First-principles data

1. palladium(II) selenide (PdSe) (#225): PET-OMAD-S (machine-learned potential) volume per atom 17.5 Å³/atom [measured: PdSe (P42/mbc): volume 19.50 Å³/atom (153 K, diffraction)]
2. In (Fm-3m): PET-OMAD-S (machine-learned potential) volume per atom 25.6 Å³/atom [measured: In (I4/mmm): volume 25.49 Å³/atom (diffraction)]
3. BaPbSn2O6 (#123): SevenNet-0 (machine-learned potential) volume per atom 14.4 Å³/atom
4. Al2Ag3In3 (#187): DFT-PBE volume per atom 21.3 Å³/atom
5. ordered TaGe0.5Si1.5 (#38): LAK volume per atom 15.2 Å³/atom
6. WZ aluminum arsenide: DFT-PBEsol (remark: doubtful) volume per atom 22.9 Å³/atom [measured: AlAs (F-43m): volume 22.67 Å³/atom (diffraction)]
7. KNaGeF6 (#216), (001) biaxial strain, ε = -1.5%: PET-MAD-S 1.6+D3(BJ) (machine-learned potential) volume per atom 14.2 Å³/atom
8. GeSi5N8 (R-3m), at 6 GPa: PET-OMat-S (machine-learned potential) volume per atom 8.5 Å³/atom
9. ferruccite (NaBF4) (Cmcm): DFT-PBE volume per atom 12.6 Å³/atom [measured: volume 12.11 Å³/atom (diffraction)]
10. LiSbS2 (#166), [11-20] axis strained uniaxially by +2%: PBEsol+D3 volume per atom 19.8 Å³/atom
11. zinc blende cadmium sulfide (#216), at 8 GPa: r2SCAN+D3(BJ) volume per atom 22.6 Å³/atom [measured: CdS (F-43m) at ambient pressure: volume 24.81 Å³/atom (diffraction)]
12. YZn5 (#191): MACE-MPA-0 (machine-learned potential) volume per atom 17.0 Å³/atom [measured: volume 17.00 Å³/atom (diffraction)]